First-principles data

Mg2Zn3O5 in I4/mmm, +1% (001) biaxial strain; r2SCAN; strain-induced change in total energy: 1.600 meV/atom; average in-plane normal stress (+ tensile, − compressive): 2.691 GPa
ZnNiO2 in Pmmm; r2SCAN; isotropic shear modulus μ (Hill approximation): 89.33 GPa; polycrystalline Young's modulus (Hill): 234.0 GPa; highest zone-center phonon frequency of the computed cell: 549.7 cm^-1; maximum site-projected spin moment: 1.602 μB; polycrystalline Poisson's ratio ν (Hill average): 0.309; longitudinal wave velocity of the polycrystalline aggregate: 6.840 km s⁻¹
Hg3Cd5S5Se3 in P3m1, with the lattice vectors of Hg3Zn5S5Se3; sX-LDA; calculated minimum direct energy gap: 0.782 eV
Sr2Hf3O8 in C2/m, at 3 GPa; evGW@r2SCAN; calculated minimum direct energy gap: 7.336 eV
Ga3Al3TeSe2S3 in P31m, +1% (0001) biaxial strain; HSE06+D3(BJ) (remark: without LO-TO splitting); highest optical phonon frequency at Γ: 430 cm^-1
SrCaI4 in P2/m, under biaxial strain of +2% in the (100) plane, other dimensions fixed; HISS+SOC; calculated minimum direct energy gap: 4.850 eV
Sb2SnSe5 in P1, -2.4% biaxial strain in the (001) plane; SevenNet-l3i5+D3(BJ) (machine-learned potential); lowest optical phonon frequency at Γ (imaginary shown as negative): 25.70 cm^-1
Sn4S7O in P1; LDA; electron effective mass m*: 0.31 m0
Hf3TaAl2 in P-3m1; HSE06; electronic DOS in a window of about ±0.4 eV centered on the Fermi energy: 0.641 states/eV per atom
MgScAlO4 in Imma; r2SCAN; formation energy per atom: -3.4 eV/atom
KF3 in R-3m; PET-MAD-S 1.6 (machine-learned potential); formation energy per atom: -1.6 eV/atom
InB3Sb2As2 in Amm2; PBEsol; mean atomic volume: 19 Å^3/atom
zinc blende cadmium(II) selenide, +1.2% (110) biaxial strain; PET-OMAD-S (machine-learned potential); strain-induced change in total energy: 1.969 meV/atom; average in-plane normal stress (+ tensile, − compressive): 0.922 GPa
Hg2SeS in Cmmm; Stillinger-Weber (force field); mean atomic volume: 29 Å^3/atom
MgHg4Se4Te in I-4m2; r2SCAN+D3(BJ); mean atomic volume: 29 Å^3/atom
Ga4PAs2Sb in R3m, with the lattice vectors of In4PAs2Sb; M08-HX; calculated Eg: 1.4 eV
Bi3SbSe4Te2 in Cm; r2SCAN+D3(BJ); mean atomic volume: 30 Å^3/atom
CsCdTlCl6 in P312; MACE-MPA-0 (machine-learned potential); lowest optical phonon frequency at Γ (imaginary shown as negative): 26.99 cm^-1
Cd2STe in Pmn21, at 1.5 GPa; HSE06; mean atomic volume: 29 Å^3/atom
gamma-indium(II) selenide in R3m, [1-100] axis strained uniaxially by -1.5%; rev-vdW-DF2; strain-induced change in total energy: 1.180 meV/atom; uniaxial stress (+ tensile, − compressive): -0.788 GPa
SiGe3 in R3m, +1.5% (0001) biaxial strain; MACE-MPA-0 (machine-learned potential); mean atomic volume: 23 Å^3/atom
Ba4BiAs3O10 in P1; optB86b-vdW; calculated Eg: 2.4 eV
δ-TaNO, -4.5% (001) biaxial strain; PBEsol; mean atomic volume: 13 Å^3/atom [experiment: unstrained TaNO (P21/c): volume = 10.76 Å³/atom (diffraction)]
Ba2Pb2P2O in I4/mmm; r2SCAN; mean atomic volume: 28 Å^3/atom